DFT results

We ran r2SCAN on RhO(OH) in Pmn21 and found that its atomic volume is 8.3 A^3/atom.
When tetragonal intermetallic K2In3 in I4/mmm, No. 139 is calculated with r2SCAN, the atomic volume is 35.8 A^3/atom.
When rhombohedral intermetallic MnNi4Al3 in R-3m, No. 166 is calculated with r2SCAN, the atomic volume is 11.8 A^3/atom.
When ScCo2Sn in Fm-3m is calculated with r2SCAN, the atomic volume is 15.0 A^3/atom. As measured, it has a volume of 14.81 Å³/atom (diffraction).
We ran r2SCAN on Sc2Mg3Al3 in P-6m2 and found that its atomic volume is 19.5 A^3/atom.
When cubic titanium niobium nitride (Ti3NbN4) in Pm-3m, No. 221 is calculated with r2SCAN, the atomic volume is 9.8 A^3/atom.
We ran r2SCAN on orthorhombic barium rhodium germanide (Ba2Rh4Ge5) in Cmcm, No. 63 and found that its atomic volume is 20.3 A^3/atom.
When orthorhombic strontium nickel nitride (SrNiN) in Pnma, No. 62 is calculated with r2SCAN, the atomic volume is 17.4 A^3/atom.
We ran r2SCAN+rVV10 on Ag6Cu6Sb4TeSe12 in I-43m and found that its atomic volume is 25.0 A^3/atom.
When tetragonal intermetallic ScNb2Pt9 in P4/mmm, No. 123 is calculated with r2SCAN, the atomic volume is 15.7 A^3/atom.
We ran r2SCAN+rVV10 on monoclinic C5H8S2 in P21/c, No. 14 and found that its atomic volume is 9.7 A^3/atom. In the lab, it shows a volume of 10.20 Å³/atom (173 K, diffraction).
We ran r2SCAN on trigonal TiCr3Ge2C2 in P3m1, No. 156 and found that its atomic volume is 12.3 A^3/atom.